Calculated properties

At the PET-OMat-S (machine-learned potential) level, TiTaGeSi3 (C222, no. 21) (biaxial ε_∥ = -1.5%, (010) plane) shows an atomic volume of 14.6 Å³ per atom. At the LDA level, a freestanding sheet of PtSSe (remark: doubtful) shows a CBM effective mass of 0.41 m_e. At the PBEsol level, Sb2Se (I41/amd, no. 141) shows an E_f of -0.09 eV/atom. According to r2SCAN, MnSiN2 (Pna21, no. 33) (magnetic moments reversed on every other (001) plane) has an atomic volume of 10.8 Å³ per atom. In experiments on MnSiN2 (Pna21), the volume is 10.89 Å³/atom (diffraction). According to PBEsol, Y2TaNbO8 (P-4m2, no. 115) (biaxial ε_∥ = -1.5%, (100) plane) has an E_strained − E_unstrained of 7.304 meV/atom and a mean biaxial stress (tension positive) of -5.167 GPa. At the LDA level, Mg2CdZnSe4 (Pm) shows a harmonic average of the effective mass of holes over crystal directions of 0.276 m_e. According to PBEsol, SrSnTi2O6 (P4/mmm, no. 123) (remark: doubtful) has a harmonic average of the effective mass of holes over crystal directions of 0.803 m_e. According to PBEsol, ZrO2 (P42/nmc, no. 137) (P = 7.5 GPa) (remark: without LO-TO splitting) has a highest Γ-point phonon frequency of 676 cm⁻¹. Experimentally, ZrO2 (tetragonal, P42/nmc) at ambient pressure has a highest zone-centre phonon of 648 cm⁻¹ (powder, Raman spectroscopy). At the PBE level, HfGeO4 (I-4m2) shows an E_f of -2.45 eV/atom. According to PBE, InAl2P2As (P3m1, no. 156) (remark: without LO-TO splitting) has a highest Γ-point phonon frequency of 409 cm⁻¹. According to PBEsol, MgCdZnS3 (P3m1, no. 156) has a calculated energy gap of 0.70 eV. According to PBEsol, hexagonal Gd2O3 (P-3m1) (+1% biaxial strain in the (0001) plane) has an a of 3.742 angstrom, a c-axis lattice parameter of 5.766 angstrom, a ρ_calc of 8.607 g/cc, an avg. NN distance r_NN of 2.313 angstrom, a shortest Gd nearest-neighbour distance of 2.244 angstrom and a distance from gadolinium to the furthest atom in its first coordination sphere of 2.589 angstrom. Experiment gives unstrained Gd2O3 (phase not stated) a density of 7.407 g/cm³ (powder, 288 K, printed as relative density). At the WC level, rutile-type RuO2 shows a density of states within about 0.2 eV of the Fermi energy of 0.545 states/eV per atom. According to MACE-MPA-0 (machine-learned potential), SrRuO3 (I4/mcm) (-1% biaxial strain in the (001) plane) has an atomic volume of 12.4 Å³ per atom. Measurements on unstrained SrRuO3 (Pnma) find a volume of 12.08 Å³/atom (diffraction). According to PBE, ordered Sn0.2Si0.8C (Cm, no. 8) has a CBM effective mass of 0.30 m_e. According to SevenNet-0 (machine-learned potential), GeZr2O6 (I4/mmm, no. 139) has an atomic volume of 10.8 Å³ per atom. According to PBE, ZnGeN2 (P3m1) (remark: without LO-TO splitting) has a highest Γ-point phonon frequency of 741 cm⁻¹. When ZnGeN2 (Pna21) is measured, the highest zone-centre phonon is 785.9 cm⁻¹ (single crystal, polarized micro-Raman). According to PBE, ordered Nb0.5Ta0.5C (P4/mmm, no. 123) has a lowest zone-center optical phonon frequency (negative if imaginary) of 176.8 cm⁻¹. At the PBE level, olivine-type Mg2SnS4 shows a harmonic average of the effective mass of holes over crystal directions of 0.742 m_e. At the PBEsol level, KAgAl2F8 (Cmmm) shows an E_f of -2.99 eV/atom. At the TPSS level, BaAgAs (P63/mmc, no. 194) (-0.75% uniaxial strain parallel to [0001]) shows an E_strained − E_unstrained of 0.284 meV/atom and an applied uniaxial stress (σ > 0 for tension) of -0.387 GPa. At the PBE+D3(BJ) level, Sn3S5Se (P3m1, no. 156) (P = 1.5 GPa) shows an atomic volume of 22.0 Å³ per atom. According to PBEsol, GaAl5N3P3 (Cm) (-0.5% biaxial strain in the (001) plane) (remark: doubtful) has a harmonic average of the effective mass of holes over crystal directions of 0.415 m_e. At the PET-MAD-S 1.6 (machine-learned potential) level, PbGe7 (Pmm2, no. 25) shows a Hill shear modulus of 32.13 GPa and a Hill Young's modulus E_H of 80.51 GPa. At the PBE+U level, Li2Mn3O6 (P-1, no. 2) shows an E_f of -2.08 eV/atom. According to vdW-DF-C09, InScAsI (P-6m2, no. 187) (P = 2 GPa) has an atomic volume of 28.7 Å³ per atom. At the r2SCAN level, HfSTe (P3m1, no. 156) (uniaxial [11-20] strain of +2%, laterally clamped) shows a density of states within about 0.2 eV of the Fermi energy of 0.111 states/eV per atom. According to PBE, MnCo3 (R-3m, no. 166) (biaxial ε_∥ = -1.5%, (0001) plane) has a density of states within about 0.2 eV of the Fermi energy of 1.126 states/eV per atom, a Fermi velocity averaged over the Fermi surface of 2.879 10⁵ m/s, a spin polarisation of the electronic states near the Fermi level of -39.90 % and a maximum atom-resolved spin moment of 2.689 μ_B. Experiment gives unstrained Co0.75Mn0.25 (alloy, Fm-3m) an ordered moment of 0.6 μB (for Co, average moment). According to PBE, ordered GeS0.5Se0.5 (Pmn21, no. 31) has a calculated energy gap of 1.01 eV. When GeS0.5Se0.5 (alloy, Pnma) is measured, the band gap is 1.28 eV (optical absorption). According to PBE+D3(BJ), In3GaSe3S (P3m1, no. 156) ((0001)-plane biaxial strain: +2.25%, cell clamped out of plane) has an E_strained − E_unstrained of 7.428 meV/atom and a mean biaxial stress (tension positive) of 1.885 GPa. According to PBE, Cu2TaNbS6 (Pmc21, no. 26) (+0.8% uniaxial strain parallel to [010]) (remark: doubtful) has a CBM effective mass of 1.06 m_e. According to r2SCAN+D3(BJ), ordered GaTe0.75Se0.25 (P3m1, no. 156) (uniaxial [0001] strain of +3%, laterally clamped) has a CBM effective mass of 0.17 m_e.